First-principles data

GeO16Si6Sn (C2), (010) plane strained biaxially by -1%; PBEsol; longest O bond length in the first coordination shell: 1.768 Å; (010) out-of-plane strain: 0.137 %
Al3BiLa2O9 (P-3m1); r2SCAN; ΔH_f: -3.14 eV/atom
N2SiZn (P-6m2); PBE+D3(BJ); cell volume per atom: 11.8 Å3/atom
S5TeZr3, two-dimensional crystal; HSEsol (remark: doubtful: the step to a band edge, which was taken from another method's bands, may not hold here); computed E_g: 0.57 eV
O6RuSr2Zr (P4/mbm); LDA; cell parameter a: 5.527 Å; lattice parameter c: 8.091 Å; density: 6.228 g/cm3; average nearest-neighbor distance ⟨d_NN⟩: 2.100 Å; minimum first-shell distance around Zr: 2.040 Å; longest Zr bond length in the first coordination shell: 2.064 Å
low-temperature CrI3; optB86b-vdW; highest spin moment of any atom: 3.088 μ_B; vs observed: ordered moment = 3 μB (for Cr, 4 K, neutron powder diffraction)
Ge2HfO8Sn (I-4), [001] axis strained uniaxially by -1.6%; PBEsol; cell volume per atom: 10.2 Å3/atom
Ga4O (P-43m); PBEsol; average DOS within approximately ±0.2 eV of the Fermi level: 0.630 states/eV per atom
O6Pb2TiZr (P4mm); HSE06; computed E_g: 3.50 eV
H2O6TeZr (R-3), P = 16 GPa; r2SCAN; cell volume per atom: 8.6 Å3/atom
AuKO2 (P-3m1); MACE-MPA-0 (machine-learned potential); lowest ω_opt(Γ) (< 0 if imaginary): -250.5 1/cm
B8MoW3 (P3m1); PET-OMat-S (machine-learned potential); cell volume per atom: 9.2 Å3/atom